ordered Ta₀.₂₅Nb₀.₇₅Te₂ in #187; r²SCAN+rVV10; volume per atom 27.5 Å^3/atom
La₂Sb in #139; r²SCAN+rVV10; volume per atom 32.5 Å^3/atom [lab value: volume 32.32 Å³/atom (diffraction)]
YScO3 in Ibca; r²SCAN; volume per atom 13.4 Å^3/atom
LaCu₂Al₅ in #71; r²SCAN; volume per atom 17.5 Å^3/atom
LaFeB in #129; r²SCAN+rVV10; volume per atom 18.3 Å^3/atom
Sr₁₆Mn₇RuMo₈O₄₈ in #2; r²SCAN+U; volume per atom 12.8 Å^3/atom
ZnCoFe₄O₈ in #216; r²SCAN+U; volume per atom 10.8 Å^3/atom
HfNbNi6 in P-6m2; r²SCAN; volume per atom 12.3 Å^3/atom
tetragonal WSi₂ in #139; r²SCAN; volume per atom 13.4 Å^3/atom [lab value: volume 13.48 Å³/atom (diffraction)]
NiRh₃ in #194; OFR2; volume per atom 13.0 Å^3/atom
RuAsTe in #14; r²SCAN; volume per atom 19.9 Å^3/atom
Ce₂PI₂ in #164; r²SCAN+D4; volume per atom 34.7 Å^3/atom
Mg2Be17 in R-3m; r²SCAN+rVV10; volume per atom 9.3 Å^3/atom
thortveitite-type Sc₂Si₂O₇; r²SCAN+U; volume per atom 11.5 Å^3/atom [lab value: volume 11.47 Å³/atom (diffraction)]
Sc10Se19 in P42/n; r²SCANh; volume per atom 20.6 Å^3/atom
YRhSn in P-62m; r²SCAN; volume per atom 20.9 Å^3/atom
HfCoP in #62; GGA-PBEsol; volume per atom 13.2 Å^3/atom
TlBa₁₆Cu₃₁O₃₂ in #12; HSE; volume per atom 16.9 Å^3/atom
Cu₃TiS₄ in #121; r²SCAN+rVV10; volume per atom 18.2 Å^3/atom
TbFe₂Al in #164; r²SCAN; volume per atom 16.8 Å^3/atom
Nd4CuTe3 in Cmmm; r²SCAN; volume per atom 30.9 Å^3/atom
La₂AlGe₃ in #44; r²SCAN; volume per atom 23.9 Å^3/atom
Bi₃AlS₆ in #36; r²SCAN+rVV10; volume per atom 24.3 Å^3/atom
Pb₇HgTi₁₂O₃₂ in #8; HSE06+D3; volume per atom 13.2 Å^3/atom
Mg₄Sb₂O₉ in #165; r²SCAN; volume per atom 10.8 Å^3/atom
Hf6N in P-31m; r²SCAN+rVV10; volume per atom 19.4 Å^3/atom
ThCoGe in #129, non-spin-polarized; r²SCAN; volume per atom 19.7 Å^3/atom
Li2CaGeO4 in I-42m; HSE06+D3; volume per atom 10.4 Å^3/atom [lab value: volume 10.89 Å³/atom (diffraction)]
CsK2 in P63/mmc; r²SCAN+rVV10; volume per atom 89.7 Å^3/atom [lab value: volume 87.50 Å³/atom (diffraction)]
BiAl(BO₃)₂ in #148; HSE; volume per atom 10.2 Å^3/atom
In2MoO6 in P42/mnm; r²SCAN; volume per atom 12.3 Å^3/atom
LiRhGe in #129; r²SCAN; volume per atom 16.7 Å^3/atom